Computed values

With DFT (LDA), we obtain for HgBr2 (P3m1) a min. optical phonon freq. at Γ (imag. as negative) of 14.50 1/cm.
With HISS+SOC, we obtain for orthorhombic perovskite InYO3 (under 1.5 GPa pressure) an atomic volume of 12.6 Å³/atom. Measurements on InYO3 (P63cm) at ambient pressure find a volume of 13.86 Å³/atom (diffraction).
Calculations on cubic ZnTe (+1% strain applied along the [111] axis) with DFT-PBEsol yield an atomic volume of 28.1 Å³/atom. When unstrained ZnTe (F-43m) is measured, the volume is 28.22 Å³/atom (diffraction).
With vdW-DF-cx, we obtain for Au2ScHgSi2 (P-6m2) a heat of formation of -0.39 eV/atom.
With r²SCAN+SOC, we obtain for AlCu5 (F-43m) an atomic volume of 12.5 Å³/atom.
With PBEsol+DMFT, we obtain for NbHfC (Fmmm) a maximum dynamically screened moment of a d shell in the paramagnetic state of 0.043 μB, a largest instantaneous d-shell magnetic moment of 1.684 μB and a quasi-particle mass in units of the bare band mass of 1.042.
Calculations on GaCd2CuS4 (I-4) with DFT-HSE06 yield a theoretical band gap of 1.83 eV.
Calculations on ordered Mg0.2Zn0.8Se0.2Te0.8 (Imm2) (-2.4% strain applied along the [001] axis) with DFT-r2SCAN yield an atomic volume of 28.1 Å³/atom.
With DFT (LDA), we obtain for Sb3Te2 (R-3m) an atomic volume of 29.8 Å³/atom.
With DFT-HSE06, we obtain for Ba2TiSnSe6 (Fm-3m) (remark: without LO-TO splitting) an ω_max(Γ) of 244 1/cm.
Calculations on ordered Mg0.75Hg0.25S (Cmmm) (under +3.6% shear between [100] and [010]) with DFT-HSE06 (remark: without LO-TO splitting) yield an ω_max(Γ) of 321 1/cm.
Calculations on Ga2Ag3Sr (P6/mmm) (in the SrPt3Ga2 lattice) with SCAN yield a density of states within about 0.2 eV of the Fermi energy of 0.470 states/eV per atom.
Calculations on AlBAs2 (P-4m2) (-0.75% biaxial strain in the (001) plane) with DFT-r2SCAN yield a min. optical phonon freq. at Γ (imag. as negative) of 83.52 1/cm.
With DFT-HSE06, we obtain for Cu2SiSe3 (Cc) a theoretical direct band gap of 1.493 eV.
Calculations on Ta2V4AsP5 (Cm) with DFT-r2SCAN yield a heat of formation of -0.86 eV/atom.
With DFT (LDA), we obtain for MgAl3 (Fmmm) an atomic volume of 17.1 Å³/atom.